Computed values

HSE06 gives Sc<sub>2</sub>CuSi<sub>2</sub> [P4/mbm] (keeping the Sc<sub>2</sub>AgSi<sub>2</sub> lattice) a calculated bandgap of 0.00 eV.
HSE06 predicts that Cu<sub>2</sub>HgSiSe<sub>2</sub>Te<sub>2</sub> [Fmm2] has a calculated bandgap of 0.74 eV.
LDA gives Heusler FeCo<sub>2</sub>Ga (+2.4% biaxial strain parallel to (001)) a calculated bandgap of 0.00 eV. As measured, unstrained FeCo2Ga (Fm-3m) has a band gap of 0 eV (metallic, no gap).
v2-sregTM gives CoCuIn3 [P3m1] (+3% biaxial strain in the (11-20) plane) a calculated bandgap of 0.00 eV.
HSE06 gives Pb2SnSTe2 [P3m1] (at 3 GPa) a calculated bandgap of 0.58 eV.
r²SCAN gives Y<sub>2</sub>AlInO<sub>6</sub> [Cm] (-1% biaxial strain parallel to (100)) a calculated bandgap of 3.38 eV.
r²SCAN predicts that SrLaAg<sub>2</sub>Ga<sub>2</sub> [P-3m1] (uniaxial [11-20] strain of +2.4%, laterally clamped) has a calculated bandgap of 0.00 eV.
HSE06 predicts that MgLuPt<sub>2</sub>Al<sub>2</sub> [P-3m1] has a calculated bandgap of 0.00 eV.
HSE06 gives MnRh<sub>2</sub> [C2/m] (remark: not the ground state) a calculated bandgap of 0.00 eV.
evGW0@r2SCAN predicts that AgGaSTe [I2<sub>1</sub>2<sub>1</sub>2<sub>1</sub>] (keeping the AgInSTe lattice) has a calculated bandgap of 1.17 eV.
PBEsol+DMFT gives YRhTe [F-43m] a calculated bandgap of 0.35 eV.
HSE06 predicts that magnesium germanium nitride [R-3m] (+3% biaxial strain parallel to (10-10)) has a calculated bandgap of 3.24 eV. Measurements on MgGeN2 (Pna21) find a band gap of 4.28 eV (film, optical transmittance).